| Formula | Space group | Theory | Result | experiment |
|---|---|---|---|---|
| chalcopyrite AlAgSe2 | - | HSE06 hybrid DFT | volume 24.8 A^3/atom | volume = 23.83 Å³/atom (diffraction) |
| Li2Ba3CuAs3 (lithium barium copper arsenide) | P3m1, no. 156 | r2SCAN, averaged at 300 K | average hole effective mass 0.41 m_e | - |
| Ag2CdGeS4 | Pmn21 | r2SCAN meta-GGA | calculated Kane energy parameter of the lowest vertical band-to-band transition 1.33 eV | - |
| TlSbS2 | Cm | r2SCAN+rVV10 | net magnetization 0.00 Bohr magnetons per atom | - |
| intermetallic Nb5Ga3 | I4/mcm, no. 140 | r2SCAN meta-GGA | √⟨v_F²⟩ 3.02 10⁵ m/s | - |
| intermetallic IrGa3 | Pnma, no. 62 | DFT (PBE) | net magnetization 0.00 Bohr magnetons per atom | - |
| empressite (AgTe) | - | mBJ | calculated offset of the smallest direct gap above E_g from the modified Becke–Johnson (mBJ) potential 0.02 eV | - |
| TiCuGeAs | P4/nmm | r2SCAN meta-GGA | E_f -0.46 eV per atom | - |
| Ti2N2IBr | Cmcm, no. 63 | HSE06 hybrid DFT | calculated bandgap 0.66 eV | - |
| Na2AuSb (sodium gold antimonide) | Cmcm, no. 63 | r2SCAN meta-GGA | volume 25.7 A^3/atom | volume = 25.62 Å³/atom (diffraction) |
| BaRa2I3F3 | P4/nmm, no. 129 | HSE06 hybrid DFT | calculated bandgap 5.19 eV | - |
| HgSnCl2 (mercury tin chloride) | P-3m1, no. 164 | r2SCAN+rVV10 | net magnetization 0.00 Bohr magnetons per atom | - |
| thiospinel Ir2CuS4 | - | phonons alone in r2SCAN, at 300 K | electronic mean free path ℓ at T = 300 K calculated with r²SCAN 1.8 nm | - |
| Na3Pt7B2 | R-3m | r2SCAN meta-GGA | net magnetization 0.00 Bohr magnetons per atom | - |
| NaSbSe2 | Pc, no. 7 | r2SCAN+rVV10 | E_f -0.73 eV per atom | - |
| CuTh2Te6 (copper thorium telluride) | Pm, no. 6 | DFT-LDA | crystallographic density D_x 8.08 g/cm³; electronic DOS g(E_F) 0.12 per eV per atom | - |